r2SCAN meta-GGA run on BiAsO4 in I41/a finished: volume = 12.7 Å³ per atom; vs experiment: volume = 12.58 Å³/atom (diffraction)
r2SCAN meta-GGA run on As2 Bi1 Rh4 Sr1 in P4/mmm finished: volume = 19.8 Å³ per atom
r2SCAN+rVV10 run on AgPaSe3 in Cmcm finished: volume = 24.0 Å³ per atom
r2SCAN+U+rVV10 run on Cl6 Mo1 Ti1 in P312 finished: volume = 24.2 Å³ per atom
HSEsol run on In1 Lu1 N2 in Pmc2_1 finished: volume = 15.7 Å³ per atom
r2SCAN meta-GGA run on Mn2 P2 Pa1 in Pnma finished: volume = 16.6 Å³ per atom
r2SCAN+rVV10 run on Ga1 Ge2 K1 Se6 in P1 finished: volume = 27.2 Å³ per atom
r2SCAN+rVV10 run on Ag2 Cd1 Se2 in P-3m1 finished: volume = 21.7 Å³ per atom
r2SCAN meta-GGA run on Cr2 H13 Zr5 in I-4m2 finished: volume = 8.9 Å³ per atom
r2SCAN+rVV10 run on ZnAl2S4 (zinc aluminum sulfide) in Pc finished: volume = 20.7 Å³ per atom; vs experiment: ZnAl2S4 (Fd-3m): volume = 17.88 Å³/atom (diffraction)
r2SCAN meta-GGA run on jadeite-type NaAlGe2O6 in C2/c finished: volume = 11.1 Å³ per atom
r2SCAN meta-GGA run on AlSbF6 in R-3 finished: volume = 13.5 Å³ per atom